Ge4AsPS4 (No. 12) was studied in HSE06, where its theoretical direct band gap equals 1.08 eV.

Within PBE, zincblende LiCl is found to have a theoretical direct band gap of 5.96 eV. As measured, LiCl (Fm-3m) has a band gap of 9.4 eV.